Simulation summary

| compound | space group | system | expt. | theory | theoretical lowest direct band-gap energy E_dir [eV] |
|---|---|---|---|---|---|
| Ga3AlPAs3 (11-20) surface | P3m1 | film thickness 4.0 Å | - | r2SCAN+D4 | 2.228 |
| ZrP2O7 | Pnnm | - | - | HSE | 6.113 |
| CsICl6 | R-3m | - | - | HSEsol | 3.079 |
| Cs2CeCl6 (cesium hexachlorocerate(IV)) | P-3m1 | (0001) facet, film thickness 6.0 Å | - | N12-SX | 4.149 |
| InP | - | (110) film, about 10 Å thick | - | GW (G0W0@r2SCAN) | 2.203 |
| α-uranium trioxide (10-10) surface | P-3m1 | film thickness 16.3 Å | bulk UO3 (P21): band gap = 2.17 eV (experimental value quoted from Idriss) | HSE | 3.136 |
| Mg2Zn3Te5 | I-4m2 | (100) surface, 8.8 Å film | - | HSE | 2.817 |
| Pb2SSe | P4/nmm | - | PbS0.5Se0.5 (alloy, Fm-3m): band gap = 0.33 eV (300 K) | HSE03 | 0.651 |